First-principles data

Within PBE+D3(BJ), 3R-tungsten disulfide (under biaxial strain of -0.75% in the (0001) plane) is found to have a wavenumber of the lowest-lying optical phonon at the Brillouin zone centre (negative if imaginary) of 297.5 cm-1, an orientationally averaged electronic relative permittivity ε$_r$,∞ of 11.68, a long-wavelength refractive index n$_∞$ averaged over polarisation directions of 3.418 and a birefringence Δn (n$_e$ − n$_o$) of -1.129. In the lab, WS2 (P63/mmc) shows a size of the birefringence of 1.31 (roughly, optically negative, for light of 1,550 nm, by spectroscopic ellipsometry, on exfoliated multilayer flakes). In the lab, unstrained WS2 (3R, R3m) shows an electronic permittivity of 6.8 (along c, from reflectance at 0.83 um, at liquid-nitrogen temperature). In the lab, unstrained WS2 (P63/mmc) shows a refractive index of 3.75 (at 1550 nm, in the basal plane, spectroscopic ellipsometry).
GeSi$_3$O$_8$ (C2/m, No. 12) ((001) biaxial strain, ε$_∥$ = +2.4%, ε$_⊥$ = 0) was studied in DFT (PBEsol), where its computed bandgap equals 3.0 eV.
Within SevenNet-0 (machine-learned potential), BaSrNb$_2$O$_6$ (P4/mmm, No. 123) is found to have a formation energy per atom of -2.8 eV atom⁻¹.
Within PBE0@PBE, antifluorite potassium selenide (Fm$\bar{3}$m, No. 225) is found to have a computed direct band gap of 4.098 eV.